First-principles data

r2SCAN run on MgZrZn (space group #129) finished: average volume per atom = 19.5 Å³/atom
HSE06 run on TaPt2Ag (space group #123) finished: average volume per atom = 16.3 Å³/atom
optB88-vdW run on Ba4P2O (space group #64), +0.5% biaxial strain in the (001) plane finished: average volume per atom = 32.2 Å³/atom
HSE06 run on Ag2FeSnS4 (space group Fmm2) finished: average volume per atom = 23.4 Å³/atom [measured: Ag2FeSnS4 (I-42m): volume = 22.57 Å³/atom (diffraction)]
r2SCAN-L run on Cd3HgSb4As4 (space group R3m), +3% biaxial strain in the (0001) plane finished: average volume per atom = 28.3 Å³/atom
r2SCAN run on HgZnSe2 (space group P3m1) finished: average volume per atom = 26.0 Å³/atom
r2SCAN+D3(BJ)-ATM+SOC run on NbSe2Cl2 (space group C2/m) finished: average volume per atom = 23.6 Å³/atom [measured: NbSe2Cl2 (P-1): volume = 23.68 Å³/atom (diffraction)]
HSE06 run on Ga2Al2N3As (space group #156), at 20 GPa finished: average volume per atom = 11.9 Å³/atom
SOGGA11 run on MoPd2Ir (space group #63) finished: average volume per atom = 14.9 Å³/atom
PET-OMAD-S (machine-learned potential) run on MgRhZn (space group #38), +3% biaxial strain in the (100) plane finished: average volume per atom = 15.0 Å³/atom
PBEsol run on CaEu2Zn2Ga (space group I4mm) finished: average volume per atom = 24.0 Å³/atom
PBEsol run on Cr3Si (space group #225) finished: average volume per atom = 11.2 Å³/atom [measured: Cr3Si (Pm-3n): volume = 11.81 Å³/atom (diffraction)]
HSE06 run on ZrGeO4 (space group Cmmm), at 6 GPa finished: average volume per atom = 10.8 Å³/atom [measured: ZrGeO4 (I41/a) at ambient pressure: volume = 10.41 Å³/atom (diffraction)]
PET-OMAD-S (machine-learned potential) run on CdGeN2 (space group R-3m) finished: average volume per atom = 16.0 Å³/atom
PET-OMAD-S (machine-learned potential) run on Nb3Cu (space group #65) finished: average volume per atom = 16.1 Å³/atom
BEEF-vdW run on Sn2Pt2S6TeSe (space group Cm) finished: average volume per atom = 24.9 Å³/atom
HSE12s run on Fe3Si (space group I4/mmm) (remark: doubtful: it relaxed to a cell whose proportions differ from the given one's by over 8%) finished: average volume per atom = 12.6 Å³/atom [measured: Fe3Si (Fm-3m): volume = 11.34 Å³/atom (diffraction)]
optPBE-vdW run on HfMoS3Te (space group #156), -0.8% biaxial strain in the (0001) plane finished: average volume per atom = 22.3 Å³/atom
HSE06 run on DyCoSi (space group #129) finished: average volume per atom = 17.2 Å³/atom [measured: DyCoSi (Pnma): volume = 16.86 Å³/atom (diffraction)]
MACE-MPA-0 (machine-learned potential) run on Ti3Mo2 (space group #166), -1% biaxial strain in the (0001) plane finished: average volume per atom = 16.0 Å³/atom
PET-OMAD-S (machine-learned potential) run on NaCuC2 (space group P4/mmm), -1% biaxial strain in the (110) plane finished: average volume per atom = 16.7 Å³/atom
HSE06 run on ordered PbS0.25Se0.5Te0.25 (space group #12) finished: average volume per atom = 29.9 Å³/atom
PBEsol run on CaPd2Sn (space group R-3m) finished: average volume per atom = 20.4 Å³/atom
PET-OMAD-S (machine-learned potential) run on Y2CN2O2 (space group #164), +3% biaxial strain in the (0001) plane finished: average volume per atom = 14.2 Å³/atom